Calculated properties

r²SCAN+D3(BJ) run on Zr₃S₂Se₂Te₂ (P3m1), P3m1-ordered, unlike-pair fraction 26% finished: atomic volume = 27.0 Å³/atom
r2SCAN run on RuMo3 (P21/m), at 3 GPa finished: atomic volume = 15.2 Å³/atom
PET-OMat-S (machine-learned potential) run on Pt8Sn (I4/mmm) finished: atomic volume = 16.0 Å³/atom
PBEsol run on Mg2LaBiO6 (R3) finished: atomic volume = 12.6 Å³/atom
r2SCAN run on WMo₂ (P1̄) finished: atomic volume = 15.8 Å³/atom
PBEsol run on Ta₅Fe (Cmmm) finished: atomic volume = 16.4 Å³/atom
PBEsol run on RbAu₂PSe₄ (I222), +0.75% isotropic strain within the (001) plane finished: atomic volume = 28.2 Å³/atom
PBEsol run on In₂AlGa₂P₄As (Cm), under uniaxial strain of +1.2% in the [100] direction finished: atomic volume = 22.8 Å³/atom
vdW-DF2 run on SnGe₄Si₇ (P3m1), +3% isotropic strain within the (0001) plane finished: atomic volume = 25.3 Å³/atom
LDA run on SrSi2-type barium disilicide, at 1.5 GPa finished: atomic volume = 23.7 Å³/atom [expt.: BaSi2 (P-3m1) at ambient pressure: volume 25.20 Å³/atom (diffraction)]
MACE-MPA-0 (machine-learned potential) run on Zr₂InSe₄ (P2/m) finished: atomic volume = 28.6 Å³/atom
PBEsol run on Ca₂Cu₂AsSb (Pmmn) finished: atomic volume = 20.9 Å³/atom
PET-MAD-S 1.6 (machine-learned potential) run on K₂Li₂SrP₂ (R3̄m), -1% isotropic strain within the (0001) plane finished: atomic volume = 31.2 Å³/atom
HSE06 run on Hf2PtGe (P21/m) finished: atomic volume = 19.0 Å³/atom
r2SCAN run on AgFe2SbTe4 (Fmm2) (remark: not the ground state) finished: atomic volume = 32.0 Å³/atom
SevenNet-l3i5 (machine-learned potential) run on NbMn8Ni3 (P3m1) finished: atomic volume = 11.6 Å³/atom